Simulation summary

Ag4SrAs2 [No. 166] was studied in MS-B86bl, where its mean density of states in a window of roughly ±0.2 eV centred on E_F equals 0.110 states/eV per atom. chalcopyrite NaPN2 [No. 122] was studied in r2SCAN, where its E_f equals -0.80 eV per atom. Within PBEsol, TiRuFeGe [No. 216] (-1.5% [001] uniaxial strain) is found to have a calculated bandgap of 0.00 eV. ScZrAl [I4mm] was studied in r2SCAN, where its atomic volume equals 21.0 Å³/atom. Within PBEsol, In4AlAs5 [I-4] is found to have a G_VRH of 28.54 GPa, a polycrystalline Young's modulus (Hill) of 73.63 GPa, a second-order elastic constant C11 of 90.35 GPa, a second-order elastic constant C12 of 38.97 GPa, a second-order elastic constant C13 of 45.81 GPa and a second-order elastic constant C33 of 83.49 GPa. InGa3P3Sb [No. 156] ((11-20) plane strained biaxially by -0.8%) was studied in PBEsol, where its frequency of the lowest Γ-point optical mode (negative values denote imaginary frequencies) equals 39.29 cm^-1. Within GW (G₀W₀@HSE06), BaGe2Br6 [No. 12] (constrained to the PbGe2Br6 lattice) is found to have a calculated bandgap of 3.97 eV. When unstrained PtAl2 (Fm-3m) is measured, the band gap is 0 eV (a metal, no gap). fluorite-type platinum dialuminide (uniaxial strain ∥ [001]: -3.6%, transverse dimensions constant) was studied in OFR2, where its calculated bandgap equals 0.00 eV. MgZn2AsClI2 [No. 6] was studied in r2SCAN, where its Γ-point frequency of the computational cell's topmost phonon branch equals 303.8 cm^-1 and its energy of mixing ΔE_mix (reference states: Zn3AsClI2 and Mg3AsClI2, both in space group Pm) equals -42.97 meV/atom. Within PBEsol, MnSc2O [No. 160] (remark: without LO-TO splitting) is found to have a top zone-centre optical mode of 412 cm^-1. In5GaN6 [No. 156] was studied in PBEsol, where its frequency of the lowest Γ-point optical mode (negative values denote imaginary frequencies) equals 47.65 cm^-1, its κ_l,avg (300 K) equals 51.52 W/(m K), its κ_L perpendicular to c at 300 K equals 58.44 W/(m K) and its direction-averaged lattice contribution to the thermal conductivity at 300 K with every element isotopically pure equals 52.27 W/(m K). Within PBEsol, ZrWSi [No. 69] is found to have a frequency of the lowest Γ-point optical mode (negative values denote imaginary frequencies) of 86.38 cm^-1, an electron-phonon mass enhancement parameter λ of 0.570 and a mean free path of electrons at 300 K of 3.131 nm. AlAu [No. 8] was studied in PBEsol, where its mean density of states in a window of roughly ±0.2 eV centred on E_F equals 0.282 states/eV per atom, its Drude ħω_p (rms average over x, y and z) equals 5.957 eV and its orientationally averaged ρλ figure of merit equals 13.17 10⁻¹⁶ Ω m². AgCuTlInTe4 [I-4] was studied in BEEF-vdW, where its second-order elastic constant C44 equals 17.90 GPa, its Poisson's ratio ν_H in the Hill approximation equals 0.331, its polycrystalline P-wave velocity equals 2.878 km/s, its v_t (polycrystal) equals 1.448 km/s and its Debye characteristic temperature from elastic data equals 148.0 K. HgSnSe [No. 67] was studied in HSE06 (remark: doubtful: it includes the strain energy of another functional's geometry), where its E_f equals -0.25 eV per atom. Y2Zn2Te [No. 187] was studied in r2SCAN, where its mean density of states in a window of roughly ±0.2 eV centred on E_F equals 0.550 states/eV per atom, its Drude ħω_p (rms average over x, y and z) equals 2.759 eV, its intraband plasma energy for polarisation parallel to the basal plane equals 3.084 eV, its orientationally averaged ρλ figure of merit equals 24.37 10⁻¹⁶ Ω m², its in-plane ρλ product equals 20.13 10⁻¹⁶ Ω m² and its ρ_0λ along c equals 42.10 10⁻¹⁶ Ω m². Y3BiO [No. 221] was studied in r2SCAN, where its mean density of states in a window of roughly ±0.4 eV centred on E_F equals 0.954 states/eV per atom and its Γ-point frequency of the computational cell's topmost phonon branch equals 336.1 cm^-1. MgCo6P4 [No. 187] was studied in vdW-DF3-opt2, where its mean density of states in a window of roughly ±0.4 eV centred on E_F equals 0.582 states/eV per atom. D1a Ni4W was studied in r2SCAN+rVV10, where its calculated bandgap equals 0.00 eV. Within PBEsol, PbHgSe2 [No. 156] (remark: without LO-TO splitting) is found to have a top zone-centre optical mode of 173 cm^-1. AgCu2AuSn2 [No. 107] was studied in HSE06, where its calculated bandgap equals 0.00 eV. Experiment gives Li2CN2 (I4/mmm) a volume of 11.78 Å³/atom (diffraction). Within SCAN+rVV10, Li2CN2 [R-3m] is found to have an atomic volume of 10.3 Å³/atom. Rb3AuI2 [Immm] was studied in r2SCAN, where its frequency of the lowest Γ-point optical mode (negative values denote imaginary frequencies) equals 31.30 cm^-1. Within PBEsol, TaMo2Pt [No. 131] is found to have a bulk modulus B_0 of 272 GPa. Sn2TiSe4S2 [No. 12] was studied in rev-vdW-DF2 (remark: doubtful: it includes the strain energy of another functional's geometry), where its E_f equals -0.59 eV per atom. Heusler VNi2Al was studied in OFR2, where its mean density of states in a window of roughly ±0.2 eV centred on E_F equals 0.877 states/eV per atom and its avg. Fermi velocity v_F equals 2.390 10⁵ m/s. CaIn2SnO6 [No. 146] ((10-10) plane strained biaxially by -0.75%) was studied in PBEsol (remark: without LO-TO splitting), where its top zone-centre optical mode equals 600 cm^-1. WTaAl2 [No. 65] was studied in LDA, where its atomic volume equals 15.4 Å³/atom. Within HSE06, C15 Laves phase BaPd2 [Fd-3m] is found to have a calculated bandgap of 0.00 eV. PtPd6Ag [No. 225] (constrained to the PtPd6Cu lattice) was studied in r2SCAN, where its average nearest-neighbor distance equals 2.742 angstrom and its average nearest-neighbor distance at the 12-coordinate Ag site equals 2.742 angstrom. Ca3ZnO4 [No. 65] was studied in HISS, where its calculated bandgap equals 5.62 eV. Within PBEsol+U, GdAgGa2Al [No. 119] is found to have an atomic volume of 18.7 Å³/atom.